Calculated properties

Calculations on LaYC2I2 [Cm] (+2.4% biaxial strain in the (001) plane) with vdW-DF-cx yield a volume per atom of 26.6 Å³ per atom.

Calculations on Nb₄CN₃ [Cm] with DFT-LDA yield a volume per atom of 10.6 Å³ per atom.

Calculations on Cs2InSbBr6 [Fm-3m] (-3% biaxial strain in the (111) plane) with PET-OMat-S (machine-learned potential) yield a volume per atom of 41.5 Å³ per atom.

Calculations on antarcticite (CaH₁₂O₆Cl₂) with DFT (PBEsol) yield a volume per atom of 9.7 Å³ per atom. Measurements on it find a volume of 10.12 Å³/atom (diffraction).

Calculations on zinc blende CdS with r2SCAN meta-GGA yield a volume per atom of 25.3 Å³ per atom. In the lab, it shows a volume of 24.81 Å³/atom (diffraction).

With PET-OMat-S (machine-learned potential), we obtain for Ga₂TeS [Ima2] (-0.75% biaxial strain in the (001) plane) a volume per atom of 26.7 Å³ per atom.

With DFT (PBE), we obtain for RuPtNi2Si4 [Pm] (+3% uniaxial strain along [100]) a volume per atom of 13.5 Å³ per atom.

With r2SCAN+D3(BJ), we obtain for pyrochlore AgTaO₃ a volume per atom of 14.0 Å³ per atom. In the lab, AgTaO3 (R3c) shows a volume of 12.10 Å³/atom (diffraction).

Calculations on WO₂ [P2₁/c] with DFT (PBE) yield a volume per atom of 10.2 Å³ per atom. Experimentally, it has a volume of 11.09 Å³/atom (diffraction).

With DFT (PBE), we obtain for Pt₂CoNiSi₈ [R3m] a volume per atom of 14.7 Å³ per atom.

With rev-vdW-DF2, we obtain for MgSnO₂ [P4mm] a volume per atom of 18.0 Å³ per atom.

Calculations on Ba₂AgSb [Fm3̄m] (-0.5% biaxial strain in the (110) plane) with DFT (PBE) yield a volume per atom of 36.1 Å³ per atom.

Calculations on In6P3As2Sb [P3m1] (-1% biaxial strain in the (0001) plane) with PW91 yield a volume per atom of 29.1 Å³ per atom.

With DFT (PBEsol), we obtain for Au₂CuSn₃ [C2/m] (-1.2% biaxial strain in the (100) plane) a volume per atom of 20.8 Å³ per atom.

With DFT (PBE), we obtain for cubic K2TeCl6 [Fm-3m] (at 2 GPa) a volume per atom of 27.6 Å³ per atom. As measured, K2TeCl6 (Fm-3m) at ambient pressure has a volume of 28.96 Å³/atom (diffraction).

Calculations on w-BN [P6₃mc] (+0.75% biaxial strain in the (0001) plane) with PET-OMAD-S (machine-learned potential) yield a volume per atom of 6.0 Å³ per atom. Measurements on unstrained BN (F-43m) find a volume of 5.91 Å³/atom (diffraction).